First-principles data

Within GGA-PBE, a neutral vacancy on the Se sublattice (site 5 of 7) in monoclinic W3MoSe7Te [Cm, No. 8] (24-atom cell, μi = μi(pure element)) (remark: doubtful: it includes the strain energy of another functional's geometry) is found to have a formation enthalpy of 3.23 eV.

Within r²SCAN, Cd substituting for Al in C15 CaAl2 [Fd-3m] (1 in 32) is found to have a D(E) averaged from about 0.4 eV below to about 0.4 eV above EF of 0.473 states/eV per atom.

Within GGA-PBE, neutral C on the N site (site 2 of 2) in orthorhombic Hf4CN3 [Cmmm, No. 65] (simulation box of 32 atoms) is found to have a mean radial shift ⟨Δr⟩ of the defect's first neighbours (negative if inward) of -0.021 angstrom and a maximum host-atom displacement of 0.028 angstrom.

SC16 aluminum arsenide was studied in GGA-PBEsol, where its average volume per atom equals 20.9 Å³/atom. In experiments on AlAs (F-43m), the volume is 22.67 Å³/atom (diffraction).

Within GGA-PBE, a neutral vacancy on the B sublattice in c-boron arsenide (simulation box of 32 atoms) (remark: doubtful: the moment doesn't fit the electron count, so bands are partly filled on this k-mesh) is found to have a total spin magnetic moment of the cell of 1.667 Bohr magnetons and a max. atomic spin moment ms of 0.087 Bohr magnetons.

Within LDA, an atomically thin sheet of monoclinic WMo2S3Se3 [Cm, No. 8] (number of layers: 1) (remark: doubtful) is found to have an ionisation energy of 5.70 eV.

Within GGA-PBEsol, the (110) surface of Li2RhGa [F-43m] (6.3 Å film) is found to have a vacuum work function of 3.75 eV.

Cd substituting for Al (next to 3 Ag, 6 Al, 4 Co and 1 Ru) in Ru2Co3AgAl6 [P-3m1] (16.7% Cd) was studied in GGA-PBE, where its cell length a equals 4.198 angstrom, its c equals 10.84 angstrom, its average nearest-neighbor distance at the 14-coordinate dopant site equals 2.938 angstrom and its ΔV/V (per-atom volumes) equals 5.362 %.

Within r²SCAN, trigonal SnSi5 [P3m1, No. 156] is found to have an average volume per atom of 22.3 Å³/atom.

ScAlN2 [P3m1] was studied in GGA-PBE, where its average volume per atom equals 12.6 Å³/atom.

Within GGA-PBE, the (11-20) surface of Al2NP [R3m] (6.9 Å film) is found to have an ionisation energy of 5.38 eV.

the rhombohedral FeCoSi4 (11-20) surface [R-3m, No. 166] (5.7 Å thick film) was studied in GGA-PBEsol (remark: doubtful), where its vacuum work function equals 4.89 eV.

A (10-10)-oriented slab of AuZnGa (film thickness ~12 Å, plane indexed on the ordered lattice) was studied in r²SCAN, where its D(E) averaged from about 0.2 eV below to about 0.2 eV above EF equals 0.349 states/eV per atom.

the orthorhombic MnNi2Ge2 (001) surface [Cmcm, No. 63] (14.4 Å thick film) was studied in GGA-PBE (remark: doubtful: it includes the strain energy of another functional's geometry), where its E_surf equals 0.67 J/m^2.

Within GGA-PBEsol, tetragonal Fe3CoNi2 [P4/mmm, No. 123] is found to have an E_f of -0.01 eV per atom.

monoclinic Co3NiGeSi3 [Pm, No. 6] was studied in GGA-PBEsol, where its D(E) averaged from about 0.4 eV below to about 0.4 eV above EF equals 0.458 states/eV per atom.

monoclinic InGaAl2N4 [Cm, No. 8] was studied in PBE0@PBE, where its calculated smallest valence-to-conduction band gap at the same k-point equals 3.578 eV.

Within rev-vdW-DF2, a sheet of graphite (C) [P63/mmc] (3 layers) (remark: doubtful) is found to have a vacuum work function of 4.45 eV. Measurements on C (graphene, P63/mmc) find a work function of 4.34 eV (monolayer, film).

A (100) film of VO2 (about 9 Å thick) was studied in GGA-PBE, where its magnetization M equals 0.33 μB per atom.

Ni substituting for Ir (site 2 of 2) in PaIr3 [P4/mmm] (under +2.4% of biaxial strain in the (001) plane, 1 in 24) was studied in GGA-PBEsol, where its substitution energy equals 0.56 eV.

A neutral vacancy on the B sublattice in CrB-type nickel monoboride (B-rich limit, 24-atom supercell) was studied in GGA-PBE, where its formation enthalpy equals 0.15 eV.

Within LDA, the (100) surface of BSbO4 [I-4] (9.6 Å film) is found to have an electron affinity (EA) of 4.33 eV.

A neutral Sb vacancy (site 2 of 2) in a sheet of GeSb2STe3 (28-atom cell) was studied in GGA-PBEsol, where its calculated largest gap near EF equals 0.476 eV and its calculated ε(lowest unoccupied) − ε(highest occupied) equals 0.000 eV.

Within r²SCAN, hexagonal MgCo6Si6 [P6/mmm, No. 191] is found to have an E_f of -0.35 eV per atom.